Task: estimate the DFT-LDA result for Ca2VO4 (I4/mmm).
Answer: magnetic moment 0.11 μB per atom

Q: What does r2SCAN meta-GGA give for Fe3Ni5 (P2/m)?
A: The magnetic moment is 1.54 μB per atom.

Task: estimate the r²SCAN+rVV10 result for L12 Pt3Mn (Pm-3m) ((110) plane strained biaxially by +1.6%, remaining dimensions unchanged).
Answer: magnetic moment 1.17 μB per atom
In the lab, unstrained Pt3Mn (Cu3Au type, Pm-3m) shows a saturation moment per atom of 1.01 μB (0 K, ordered state).

Q: What does HSE06 hybrid DFT give for rhombohedral BiEr2Te (R-3m)?
A: The magnetic moment is 1.51 μB per atom.

Task: estimate the DFT (PBEsol) result for hexagonal Ni2Sc2Te (P-6m2) (using the Y2Ni2Te cell parameters).
Answer: magnetic moment 0.02 μB per atom

Task: estimate the PBEsol+SOC result for monoclinic K2RbGd3S6 (C2/m).
Answer: magnetic moment 1.74 μB per atom

Task: estimate the MGGAC result for stannite SnCoCu2S4 (remark: not the ground state).
Answer: magnetic moment 0.38 μB per atom

Task: estimate the HSE06 hybrid DFT result for tetragonal NiCoZrSi2 (I-4m2) (uniaxial strain ∥ [001]: +1%).
Answer: magnetic moment 0.33 μB per atom

Q: What does PBEsol+SOC give for alpha-Sr2VO4 (I4/mmm)?
A: The magnetic moment is 0.12 μB per atom.

Task: estimate the OFR2 result for GdTaO4 (P2/c) (+4.5% shear strain between [010] and [100]).
Answer: magnetic moment 1.17 μB per atom
As measured, unstrained GdTaO4 (C2/c) has a saturation moment per atom of 1.147 μB (powder, saturating magnetisation at 2 K and 9 T).

Q: What does PBEsol+SOC give for tetragonal Al3VMn2 (P4/mmm)?
A: The magnetic moment is 0.82 μB per atom.

Task: estimate the HSEsol result for cubic GaPt2Mn (Fm-3m).
Answer: magnetic moment 1.13 μB per atom